First-principles data

r²SCAN run on PdAg3 intermetallic [I4/mmm, no. 139] finished: phonon-limited resistivity at 300 K = 1.7 μΩ cm
GGA-PBEsol run on V2NbSi2 (vanadium niobium silicide) [P4/mbm, no. 127] (remark: doubtful) finished: phonon-limited resistivity at 300 K = 83.0 μΩ cm
GGA-PBEsol run on TaW2Ga intermetallic [P4/mmm, no. 123], at the lattice parameters of TaV2Ga finished: phonon-limited resistivity at 300 K = 22.8 μΩ cm
GGA-PBEsol run on Zr4CN [I-4m2, no. 119] finished: phonon-limited resistivity at 300 K = 26.7 μΩ cm
r²SCAN run on YScAuAg [P4mm] finished: phonon-limited resistivity at 300 K = 29.3 μΩ cm
r²SCAN run on NbNiPt2 intermetallic [Pmmn, no. 59] finished: phonon-limited resistivity at 300 K = 19.4 μΩ cm
GGA-PBEsol run on α-Ti finished: phonon-limited resistivity at 300 K = 51.4 μΩ cm; vs observed: resistivity 39 μΩ cm (polycrystal, 273 K, handbook value)
r²SCAN run on BaAuZn2 intermetallic [R3m, no. 160], at the lattice parameters of BaCuZn2 finished: phonon-limited resistivity at 300 K = 25.8 μΩ cm
r²SCAN run on Mg6CuZn [I4/mmm] finished: phonon-limited resistivity at 300 K = 6.4 μΩ cm
r²SCAN run on Ca2RuZn3 intermetallic [R-3m, no. 166] finished: phonon-limited resistivity at 300 K = 41.0 μΩ cm
GGA-PBEsol run on Ti4C3N [P4/mmm, no. 123] finished: phonon-limited resistivity at 300 K = 15.1 μΩ cm
r²SCAN run on W2RuPt intermetallic [P4/mmm, no. 123] finished: phonon-limited resistivity at 300 K = 11.9 μΩ cm
GGA-PBEsol run on rocksalt HfN [Fm-3m, no. 225], [111] axis strained uniaxially by +1.6% finished: phonon-limited resistivity at 300 K = 11.5 μΩ cm; vs observed: unstrained HfN (rock-salt, Fm-3m): resistivity 33 μΩ cm (bulk, approximate)
GGA-PBEsol run on TaW3 intermetallic [Immm, no. 71] finished: phonon-limited resistivity at 300 K = 3.9 μΩ cm
GGA-PBEsol run on Hf2ZrTiN4 (hafnium zirconium titanium nitride) [P3m1, no. 156] finished: phonon-limited resistivity at 300 K = 17.9 μΩ cm
r²SCAN run on SrPdCu2 intermetallic [R-3m, no. 166], at the lattice parameters of SrAgCu2 finished: phonon-limited resistivity at 300 K = 8.9 μΩ cm
GGA-PBEsol run on MoZrGe2Si2 [C2/m, no. 12] finished: phonon-limited resistivity at 300 K = 19.3 μΩ cm
r²SCAN run on Hf2ZrVN2 (hafnium zirconium vanadium nitride) [Pm, no. 6], at the lattice parameters of Hf2TiVN2 finished: phonon-limited resistivity at 300 K = 34.8 μΩ cm
r²SCAN run on Y2HfIn3 intermetallic [P4/mmm, no. 123] finished: phonon-limited resistivity at 300 K = 31.9 μΩ cm
r²SCAN run on Ti4CP2N [P-3m1, no. 164] finished: phonon-limited resistivity at 300 K = 28.2 μΩ cm
r²SCAN run on TaW3Si8 (tantalum tungsten silicide) [Pmmm, no. 47] finished: phonon-limited resistivity at 300 K = 21.7 μΩ cm
r²SCAN run on Zr2AgCu intermetallic [P4mm, no. 99], at the lattice parameters of Ti2AgCu finished: phonon-limited resistivity at 300 K = 12.3 μΩ cm
GGA-PBEsol run on CdAuSn intermetallic [F-43m, no. 216] finished: phonon-limited resistivity at 300 K = 8.1 μΩ cm
r²SCAN run on TaCuGa2 intermetallic [P4/mmm, no. 123] finished: phonon-limited resistivity at 300 K = 8.2 μΩ cm